First-principles data

## Ga2TeSe [R3m], sheet, 1 layer
PBE results
computed minimum vertical band gap: 1.269 eV
measured: GaTe0.5Se0.5 (alloy, monoclinic, C2/m): band gap = 1.8 eV (nanostructure, photoluminescence)

## monoclinic NbWSe4 [C2/m], atomically thin sheet, number of layers: 2
r2SCAN results
N(E) within ~0.2 eV of EF: 0.472 states/eV per atom

## orthorhombic platinum silicide [Pnma], (010) surface plane, t_film = 9.1 Å
PBE results
surface energy per unit area: 1.41 J/m²

## tetragonal SnSe2 (tin diselenide) [I-42d]
PW91 results
computed E_gap: 1.11 eV
measured: SnSe2 (phase not stated): band gap = 1.0 eV (single crystal, indirect)